nickel monosilicide, (100) thin film, thickness of about 10 Å, with substitution of the outermost Si by Al
functional: DFT-PBE
average nearest-neighbor distance: 2.300 Å
geometric thickness (center to center of the outermost atoms): 9.507 Å
minimum distance d_min from a substitution site to any atom in the rest of the slab: 2.360 Å

intermetallic CoPdNi, (11-20) thin film, thickness: approx. 8 Å
functional: DFT-PBEsol
DOS near E_F (about ±0.2 eV): 1.198 states/eV per atom
spin polarization near E_F: -72.30 %
maximum site-projected spin moment: 1.999 μB

TiTaGe2Si2 (C2), (100) surface, 4.3 Å film
functional: DFT-r2SCAN
surface energy: 1.37 J/m^2

ordered Ge0.75Si0.25 (R3m, #160)
functional: PET-MAD-S 1.6 (machine-learned potential)
V/N: 22.1 Å3/atom

Na4SnS4 (P-421c), (001) surface, 3.5 Å film
functional: DFT (LDA)
VBM depth below vacuum: 5.83 eV

orthorhombic germanium selenide, free-standing 2D crystal, 4-layer-thick film
functional: rev-vdW-DF2
VBM depth below vacuum: 4.72 eV
measured: GeSe (orthorhombic (GeS-type, Pnma)): ionisation energy 5.47 eV (photoemission)

ordered Al0.5In0.5P (P-4m2, #115)
functional: CHGNet 0.3.0 (machine-learned potential)
Hill shear modulus: 8.25 GPa
Young's modulus (Voigt–Reuss–Hill average): 23.65 GPa
mixing energy relative to InP and AlP in the F-43m structure: -25.31 meV atom⁻¹
ν_H: 0.433
aggregate compressional wave velocity V_P: 4.372 km s⁻¹
polycrystalline transverse sound velocity: 1.499 km s⁻¹

BiSb3Te6, free-standing 2D crystal
functional: DFT-PBEsol
CBM depth below vacuum: 4.33 eV

MgCd3Se2Te2 (Pm)
functional: DFT-PBEsol
a: 7.236 Å
cell parameter along the b axis: 4.425 Å
c lattice constant: 7.645 Å
crystallographic density D_x: 5.256 g/cm3
average nearest-neighbor distance: 2.654 Å
mean separation ⟨d⟩ between tellurium and its 4 closest neighbors: 2.766 Å

barium zirconate (I4/mcm, #140)
functional: DFT-r2SCAN
V/N: 14.9 Å3/atom
measured: BaZrO3 (Pm-3m): volume 14.73 Å³/atom (diffraction)

Mg2N4SiSn (Pc, #7)
functional: mBJ
theoretical energy gap: 3.17 eV

Al5In3O12 (P1)
functional: DFT-PBEsol
remark: doubtful: it includes the strain energy of another functional's geometry
mixing energy relative to In2O3 and Al2O3 in the Pbcn structure: 18.66 meV atom⁻¹

ordered Zr0.5Ti0.5Si (Pmn21, #31), point defect Al_Si (next to 2 Si, 4 Ti and 3 Zr), 1 of 16 replaced
functional: DFT-PBEsol
DOS near E_F (about ±0.4 eV): 0.381 states/eV per atom

Cu3SbSe4 (Fmm2)
functional: DFT-PBEsol
DOS near E_F (about ±0.4 eV): 0.381 states/eV per atom

boehmite (AlHO2) (Cmc21, #36)
functional: rev-vdW-DF2
a: 2.882 Å
cell parameter along the b axis: 12.01 Å
c lattice constant: 3.722 Å
measured: a = 2.876, b = 12.24, c = 3.709 Å (diffraction, on the paper's own axes)

S2Se2SnZr (Cm, #8), free-standing 2D crystal, number of layers: 1
functional: PBE+D3(BJ)
formation energy from the elements: -0.83 eV/atom

barium tin ruthenium oxide Ba2SnRuO6 (P4/mmm, #123)
functional: DFT-PBEsol
V/N: 13.4 Å3/atom

C3PTa4 (Pm-3m, #221)
functional: DFT (LDA)
crystallographic density D_x: 13.74 g/cm3
average nearest-neighbor distance: 2.286 Å
a: 4.572 Å
mean separation ⟨d⟩ between carbon and its 6 closest neighbors: 2.286 Å
mean separation ⟨d⟩ between phosphorus and its 6 closest neighbors: 2.286 Å

In3GaAs2Sb2 (Cm), (010) surface, 8.8 Å film
functional: optB88-vdW
CBM depth below vacuum: 3.98 eV

NaFeO2 (R-3m), (11-20) surface, 4.3 Å film
functional: DFT (LDA)
workfunction: 3.61 eV

WMoTe4 (Pmma), sheet, 2 layers
functional: vdW-DF2
VBM depth below vacuum: 5.02 eV

potassium silver indium chloride K2AgInCl6 (Fm-3m, #225)
functional: DFT-PBEsol
crystallographic density D_x: 3.164 g/cm3
average nearest-neighbor distance: 2.744 Å
a: 10.25 Å
mean separation ⟨d⟩ between potassium and its 12 closest neighbors: 3.626 Å

niobium tungsten selenide NbW3Se8 (Pmm2, #25), point defect V_W^{0} (site 3 of 3), cell size N_atoms = 24
functional: r2SCAN+rVV10
DOS near E_F (about ±0.4 eV): 0.243 states/eV per atom

OSeZr (P4/nmm, #129), (100) face, film 3.6 angstroms in thickness
functional: DFT-r2SCAN
surface energy: 0.40 J/m^2